Calculated properties

Q: What does DFT-PBEsol give for α-zirconium (P63/mmc, No. 194)?
A: The ρ_calc is 6.736 g/cm^3, the average nearest-neighbor distance is 3.152 Å, the lattice parameter a is 3.185 Å, the c is 5.119 Å and the average Zr-site bond length (12 nearest neighbors) is 3.168 Å.
Measurements on Zr (P63/mmc) find a density of 6.5 g/cm³ (α, hcp, 298 K) and a = 3.231 Å (α, hP2).

Q: What does DFT-PBEsol give for tetragonal Zr2MgN3Cl (P4/mmm, No. 123)?
A: The Hill shear modulus is 75.25 GPa, the modulus of elasticity (Hill average) is 196.1 GPa, the elastic modulus C11 is 373.7 GPa, the elastic modulus C12 is 86.64 GPa, the elastic modulus C13 is 54.86 GPa and the elastic modulus C33 is 353.6 GPa.

Q: What does DFT (LDA) give for MgGePb2N4 (I-4)?
A: The cell volume per atom is 14.8 Å^3/atom.

Task: estimate the DFT (LDA) result for rhombohedral ZnMgO2 (R-3m, No. 166) (remark: doubtful: it includes the strain energy of another functional's geometry).
Answer: total-energy difference E − E_C2/m 4.55 meV atom⁻¹

Q: What does DFT (LDA) give for monoclinic Ni2Pt3Ru5 (P2/m, No. 10)?
A: The average Ru-site bond length (12 nearest neighbors) is 2.649 Å.

Task: estimate the PET-OMat-S (machine-learned potential) result for monoclinic Al8As5Sb3 (Cm, No. 8).
Answer: bulk elastic modulus 59 GPa

Task: estimate the rev-vdW-DF2 result for trigonal PbGe2C (P3m1, No. 156) (-2% biaxial strain in the (0001) plane).
Answer: density of electronic states g(E) within roughly 0.2 eV on either side of the Fermi level 0.444 states/eV per atom, ⟨vF⟩ 5.661 10⁵ m/s and avg. in-plane stress (+ = tension) -4.467 GPa

Task: estimate the DFT-PBEsol result for tetragonal TlScTe2 (I4/mcm, No. 140).
Answer: cell volume per atom 31.7 Å^3/atom

Task: estimate the DFT-PBEsol result for BaPbHf2O6 (P4/mmm) (at 2.5 GPa) (remark: doubtful).
Answer: conduction-band effective mass 0.82 m0

Task: estimate the DFT-PBEsol result for monoclinic GeSi2 (C2/m, No. 12) (-4.5% biaxial strain in the (001) plane).
Answer: lattice parameter a 19.34 Å, b-axis length 3.724 Å, c 6.858 Å, ρ_calc 3.644 g/cm^3, average nearest-neighbor distance 2.311 Å and shortest Ge–X distance (X in the first shell) 2.336 Å

Task: estimate the DFT (LDA) result for trigonal Sb3B5N8 (P3m1, No. 156) (on the lattice of Al3B5N8).
Answer: density of electronic states g(E) within roughly 0.4 eV on either side of the Fermi level 0.146 states/eV per atom

Q: What does DFT-PBEsol give for anatase (titanium(IV) oxide) (+1.5% biaxial strain in the (001) plane, other dimensions held) (remark: doubtful)?
A: The E_strain is 7.544 meV atom⁻¹.

Task: estimate the MACE-MPA-0 (machine-learned potential) result for orthorhombic IrTiO4 (Cmmm, No. 65).
Answer: cell volume per atom 11.1 Å^3/atom

Task: estimate the PW91 result for rhombohedral Ni3Co3Fe2 (R-3m, No. 166).
Answer: magnetic moment 1.55 μB per atom

Task: estimate the DFT-PBE result for AlFe2B2 MAB phase (+0.5% biaxial strain in the (100) plane).
Answer: density of electronic states g(E) within roughly 0.2 eV on either side of the Fermi level 0.380 states/eV per atom, spin polarization around the Fermi energy -5.94 %, maximum spin magnetic moment on a single atom 1.375 μB, E_strain 0.508 meV atom⁻¹ and avg. in-plane stress (+ = tension) 1.947 GPa
As measured, AlFe2B2 (Cmmm) has an ordered moment of 1.3 μB (for Fe, at 8 K, by neutron diffraction, on a powder).

Task: estimate the DFT-PBE result for B11 ZrAg (P4/nmm).
Answer: ab-plane ρ × λ 12.13 10⁻¹⁶ Ω m² and ρλ along the c-axis 16.07 10⁻¹⁶ Ω m²